At the RPA@r2SCAN level, Sr3As2 (Immm) (remark: doubtful: it includes the strain energy of another functional's geometry) shows an enthalpy of formation of -1.17 eV/atom. Experiment gives Sr3As2 (phase not stated) a formation enthalpy of -1.278 eV/atom (298 K). At the r²SCAN level, ordered Hg₀.₂₅Zn₀.₇₅S (Amm2) (atomic ordering with Ima2 symmetry) shows an energy per atom referenced to the P4̄3m atomic arrangement of 8.749 meV per atom. According to r2SCAN+D3(BJ), C₄H₆N₄O₃Se₂ (P1̄) (-1.6% (100) biaxial strain) has a lattice parameter a of 5.506 Å, a unit-cell parameter b of 8.718 Å, a unit cell dimension c of 9.305 Å, a density of 2.524 g cm⁻³, an average nearest-neighbor distance ⟨dNN⟩ of 1.259 Å and a shortest O nearest-neighbour distance of 1.235 Å. At the LDA level, Ca₆SiGeO₂ (P4/mmm) shows a calculated bandgap energy of 0.00 eV. Experiment gives Ca6SiGeO2 (alloy, Pnma) a band gap of 0.84 eV (diffuse reflectance). At the HSE06+D3 level, C2N4O4S3 (C2/c) (at 4.5 GPa) shows an atomic volume of 12.7 A^3/atom. Experiment gives C2N4O4S3 (C2/c) at ambient pressure a volume of 15.61 Å³/atom (293 K, diffraction). According to HSE, Hf2Sn (P63/mmc) has a calculated bandgap energy of 0.00 eV. According to PBEsol+DMFT, Mn₂AlPt (P4/mmm) (remark: not the ground state) has a max. long-lived d moment (PM state) of 3.359 μB and a largest instantaneous d-shell moment m_inst of 3.552 μB. At the HSE level, PtNiF₂ (R3̄m) shows a calculated bandgap energy of 0.00 eV.